Ni3Se4 in Fd-3m, +0.5% biaxial strain in the (001) plane / LDA / electronic DOS in a window of about ±0.4 eV centered on the Fermi energy 0.660 states/eV per atom
TiCr2NiO6 in R3, rhombohedral / r²SCAN / θD from elastic constants 697.8 K
Sc5YSiSe3S2 in Cm, monoclinic / WC / electronic DOS in a window of about ±0.4 eV centered on the Fermi energy 0.461 states/eV per atom
C10H4Cl5NO2S in P-1, triclinic, -2% [001] uniaxial strain / rVV10 / V/N 14.8 Å3/atom; vs experimental value: unstrained C10H4Cl5NO2S (P-1): volume = 15.86 Å³/atom (294 K, diffraction)
B2PSb in I-42d, tetragonal, keeping the B2PAs lattice / GGA-PBEsol / theoretical energy gap 0.81 eV
NiTaSi2 in Cmcm, orthorhombic, keeping the ZrNiSi2 lattice / GGA-PBEsol / electronic DOS in a window of about ±0.2 eV centered on the Fermi energy 0.462 states/eV per atom / isotropic shear modulus μ (Hill approximation) 47.15 GPa / Young's modulus (Voigt–Reuss–Hill average) 126.7 GPa / Poisson's ratio νH in the Hill approximation 0.343 / polycrystalline longitudinal elastic wave velocity vl 4.804 km s⁻¹ / polycrystalline shear wave velocity 2.347 km s⁻¹
ZrSPo in Pnma, orthorhombic, +2% [100] uniaxial strain / HSE06+D3(BJ) / theoretical energy gap 0.00 eV
ζ-Zn13Mn / HSEsol / electronic DOS in a window of about ±0.4 eV centered on the Fermi energy 0.224 states/eV per atom / spin polarization near EF -19.41 % / maximum spin magnetic moment on a single atom 3.508 μB
BaIrO3 (barium iridate) in P63/mmc, hexagonal / HSE / V/N 14.6 Å3/atom; vs experimental value: BaIrO3 (Pm-3m): volume = 13.79 Å³/atom (diffraction)
C34H16 in P21/c, monoclinic, (001) plane strained biaxially by -2.25%, remaining dimensions unchanged / r2SCAN+D3(BJ) / me* 1.12 m0
K4Mg4As2BiSb in I4mm / HSE / theoretical smallest valence-to-conduction band gap at the same k-point 1.463 eV
AlAuS2 in P42/m, tetragonal / HSE / cell length a 6.273 Å / c 6.002 Å / ρ 4.051 g/cm3 / mean nearest-neighbour distance 2.288 Å
Ca3Ag3SbP2 in P-6, on the lattice of Ca3Ag3AsP2 / r²SCAN / lowest optical phonon frequency at Γ (imaginary shown as negative) 70.11 cm⁻¹
Rh6CrLa in P4/mmm, tetragonal / r²SCAN / C33 244.7 GPa / C44 75.17 GPa / Poisson's ratio νH in the Hill approximation 0.313 / polycrystalline longitudinal elastic wave velocity vl 5.148 km s⁻¹ / polycrystalline shear wave velocity 2.687 km s⁻¹ / θD from elastic constants 360.5 K
Co6PdFe2 in C2/m, monoclinic / HSE / electronic DOS in a window of about ±0.2 eV centered on the Fermi energy 0.393 states/eV per atom / spin polarization near EF -46.85 % / maximum spin magnetic moment on a single atom 3.309 μB
Sc3PS2 in C2/c, monoclinic / GGA-PBEsol / V/N 17.5 Å3/atom
A15 SnTa3, (110) plane strained biaxially by +2%, remaining dimensions unchanged / r²SCAN / mean nearest-neighbour distance 2.755 Å / shortest Sn–neighbor distance in the first coordination shell 2.993 Å / longest center-to-vertex distance in the Sn coordination polyhedron 3.012 Å
AlB2-type molybdenum diboride / r2SCAN+rVV10 / compression modulus 317 GPa; vs experimental value: bulk modulus = 317 GPa (powder, synchrotron XRD in a diamond anvil cell to 32.1 GPa)
K2NiF4-type strontium orthostannate in I4/mmm, tetragonal, at 6 GPa / r2SCANh / theoretical smallest valence-to-conduction band gap at the same k-point 5.253 eV; vs experimental value: Sr2SnO4 (Cmce) at ambient pressure: optical gap = 4.6 eV (roughly, at an unstated temperature, by optical absorption)
SrPdPb3 in I4mm, on the lattice of SrPdSn3 / HSE (remark: doubtful) / electronic DOS in a window of about ±0.2 eV centered on the Fermi energy 0.249 states/eV per atom
NaCl-type indium arsenide / r²SCAN / V/N 23.0 Å3/atom; vs experimental value: InAs (F-43m): volume = 27.79 Å³/atom (diffraction)
hexagonal lithium peroxide in P63/mmc, hexagonal, (10-10) plane strained biaxially by -3% / G0W0+BSE / Eb (lowest direct exciton) 2.552 eV / refractive index n at 589 nm with electron-hole interaction 1.617
Sn2Ru2Sr in I4/mmm, tetragonal / WC / electronic DOS in a window of about ±0.2 eV centered on the Fermi energy 0.441 states/eV per atom
C12H18Cd2Cl4N6Te2 in P-1, triclinic / r2SCAN+D3(BJ) / formation enthalpy -0.24 eV atom⁻¹
AlZnNi4Ti2 in P-3m1, trigonal / r²SCAN / ρ 6.754 g/cm3 / mean nearest-neighbour distance 2.431 Å / cell length a 3.991 Å / c 7.536 Å / mean Ti-site bond distance (CN = 8) 2.593 Å
PdTa3 in Cmmm, orthorhombic, at 8 GPa / TPSS / electronic DOS in a window of about ±0.2 eV centered on the Fermi energy 0.920 states/eV per atom / Fermi velocity averaged over the Fermi surface 4.142 10⁵ m/s
B27 iron monoboride / rev-vdW-DF2 / net magnetic moment μ 0.56 μB/atom; vs experimental value: saturation moment per atom = 0.56 μB (extrapolated to 0 K)
Rb2AgCuTe2 in P-6m2, on the lattice of K2AgCuTe2 / r²SCAN / C13 22.06 GPa / C33 40.19 GPa / C44 20.24 GPa / Poisson's ratio νH in the Hill approximation 0.270 / polycrystalline longitudinal elastic wave velocity vl 3.487 km s⁻¹ / polycrystalline shear wave velocity 1.959 km s⁻¹
IrB (iridium monoboride) in Cmcm, orthorhombic, (010) plane strained biaxially by -1.5% / HSE / theoretical energy gap 0.00 eV
SrO2 (strontium peroxide) in I4/mmm, tetragonal, at 3 GPa / HSE06+BSE / Eb (lowest direct exciton) 1.562 eV / refractive index n at 589 nm with electron-hole interaction 1.892
GaAg2BSe4 in I-42m, tetragonal / GGA-PBEsol / ρ 5.901 g/cm3 / mean nearest-neighbour distance 2.260 Å
Mn4Ca4P4CN3 in I4mm, tetragonal / PBEsol+DMFT / long-time d-shell moment in the paramagnet (maximum over sites) 1.100 μB / largest equal-time local magnetic moment of any d shell 2.136 μB / quasiparticle mass enhancement 2.516